Computed values

With DFT (PBE), we obtain for Al₃P₂As (space group I4̄m2) a C13 of 55.12 GPa, a C33 of 118.2 GPa, a C44 of 58.51 GPa, a ν (Hill average) of 0.250, a Vickers hardness (empirical model) of 6.925 GPa and a speed of sound (longitudinal, polycrystalline) of 7.046 km/s.

With revPBE, we obtain for Cd₂Si₂As₃Br₃ (space group Cm) (remark: doubtful: it includes the strain energy of another functional's geometry) a formation energy of -0.3 eV per atom.

With DFT (PBE), we obtain for ordered Sn₀.₇₅Si₀.₂₅ (space group P6₃mc) a density ρ of 4.961 g/cc, a nearest-neighbor distance averaged over all atoms of 2.688 Å, a length of lattice vector a of 4.485 Å, a cell parameter along the c axis of 14.76 Å and an average Sn-site bond length (4 nearest neighbors) of 2.780 Å.

Calculations on InTiO₃ (space group Pm3̄m) with DFT (PBEsol) yield a DOS within ~0.2 eV of E_F of 0.257 states/eV per atom.

Calculations on LiPbN (space group P4₂/mmc) with DFT (PBE) yield a DOS within ~0.2 eV of E_F of 0.236 states/eV per atom, a polycrystalline shear modulus in the Voigt-Reuss-Hill approximation of 13.42 GPa, a VRH Young's modulus of 37.43 GPa, a C11 of 97.31 GPa, a C12 of 26.57 GPa and a C13 of 45.18 GPa.

Calculations on V₃B₂ (space group P4/mbm) (shear strain of +3% between the [001] and [100] directions) with PET-MAD-S 1.6 (machine-learned potential) yield an elastic strain energy of 5.302 meV atom⁻¹ and a shear stress τ of 5.855 GPa.

With RPBE, we obtain for FeSi2 (space group P4/mmm) a frequency of the lowest Γ-point optical mode (negative values denote imaginary frequencies) of 222.4 1/cm.

Calculations on a sheet of HfZrS4 (+2.4% uniaxial strain along a shortest lattice vector, other dimensions held) with MACE-MPA-0 (machine-learned potential) yield an elastic strain energy of 4.995 meV atom⁻¹ and a uniaxial stress (tension positive) of 1.653 N/m.

With WC, we obtain for NbZrTaO6 (space group P3m1) a DOS within ~0.2 eV of E_F of 0.719 states/eV per atom.

Calculations on ordered Ga₀.₅Al₀.₅N (space group P4/mmm) with PET-OMat-S (machine-learned potential) yield a polycrystalline shear modulus in the Voigt-Reuss-Hill approximation of 161.2 GPa, a VRH Young's modulus of 385.9 GPa, a C11 of 480.1 GPa, a C12 of 9.12 GPa, a C13 of 149.3 GPa and a C33 of 336.9 GPa.

Calculations on a two-dimensional structure of WSSe with MS2 (remark: doubtful) yield a VBM depth below vacuum of 5.2 eV.

With DFT (PBE), we obtain for ordered Hf₀.₂Zr₀.₈N (space group R3̄m) (+1.5% strain applied along the [0001] axis) a calculated energy gap of 0.0 eV.

Calculations on ScGaY2N4 (space group P-42m) with DFT (PBEsol) yield a C13 of 123.4 GPa, a C33 of 132.8 GPa, a C44 of 50.17 GPa, a ν (Hill average) of 0.387, a speed of sound (longitudinal, polycrystalline) of 6.057 km/s and an isotropic aggregate V_S of 2.604 km/s.

Calculations on SiC₃ (space group P4̄m2) (+3% equibiaxial strain in (001)) with DFT (PBEsol) yield a lattice strain perpendicular to the (001) planes of -1.278 %.

Calculations on W₅Ta (space group Cmmm) with MACE-MPA-0 (machine-learned potential) yield a polycrystalline shear modulus in the Voigt-Reuss-Hill approximation of 132.9 GPa and a VRH Young's modulus of 353.6 GPa.

Calculations on Ta₃WS₈ (space group Imm2) with PBE+D3(BJ) yield a V/N of 19 Å^3/atom.

Calculations on GeSi4C5 (space group Imm2) with PET-MAD-S 1.6 (machine-learned potential) yield a bulk elastic modulus of 201 GPa.

Calculations on Sc₂AlGaO₆ (space group Cm) ((010)-plane biaxial strain: +2.4%, cell clamped out of plane) with rSCAN yield a calculated energy gap of 3.1 eV.

With r2SCAN meta-GGA, we obtain for L12 ScIn₃ (remark: doubtful) a DOS within ~0.2 eV of E_F of 0.486 states/eV per atom and an average Fermi velocity of 6.053 10⁵ m/s.

With PW91, we obtain for Fe₃AlH (space group Pm3̄m) (spin polarization neglected) (remark: doubtful: it includes the strain energy of another functional's geometry) an energy difference E − E(FM start) of 303.8 meV per Fe atom.

With PET-OMat-S (machine-learned potential), we obtain for galena (PbS) (space group Fm3̄m) a V/N of 27 Å^3/atom. When it is measured, the volume is 25.98 Å³/atom (200 K, diffraction).

Calculations on Cs₂TaNbO₆ (space group Pmm2) with HSE06@PBE yield a calculated energy gap of 3.8 eV.

Calculations on NiAu₂InSn (space group P3m1) (external pressure of 1.5 GPa) with PET-MAD-S 1.6 (machine-learned potential) yield a V/N of 19 Å^3/atom.

With GFN1-xTB (tight binding), we obtain for SiGe11 (space group P3m1) (remark: without LO-TO splitting) a top zone-centre optical mode of 314 1/cm.

Calculations on MgNi2In (space group Fm-3m) (on the lattice of MgAg2In) with r2SCAN meta-GGA yield a DOS within ~0.2 eV of E_F of 0.593 states/eV per atom, an average Fermi velocity of 4.580 10⁵ m/s, a spin polarization ratio near the Fermi energy of -41.31 % and a maximum site-projected spin moment of 0.575 Bohr magnetons.

With SCAN, we obtain for B2 RuAl (space group Pm-3m) (at 6 GPa) a DOS within ~0.2 eV of E_F of 0.731 states/eV per atom and an average Fermi velocity of 5.992 10⁵ m/s.

With WC, we obtain for 3R-MoS₂ (space group R3m) (+3.6% strain applied along the [112̄0] axis) a calculated energy gap of 0.7 eV.

With DFT (PBE), we obtain for KInSe₂ (space group I4̄2d) (-1% equibiaxial strain in (001)) an effective mass of electrons of 0.29 m₀.

With DFT (PBE), we obtain for Lu₂Cr₄Si₃P₂ (space group Ibam) a V/N of 14 Å^3/atom.

With rSCAN, we obtain for CuGe₂Sn₃O₆ (space group P4mm) a calculated energy gap of 0.0 eV.

Calculations on NbZr₃O₈ (space group P4̄m2) with DFT (PBEsol) yield a formation energy of -3.3 eV per atom.

Calculations on CsCl-type MgAu with DFT (PBE) yield a C44 of 53.47 GPa, a ν (Hill average) of 0.312, a speed of sound (longitudinal, polycrystalline) of 3.589 km/s, an isotropic aggregate V_S of 1.874 km/s and a Θ_D (elastic) of 237.0 K.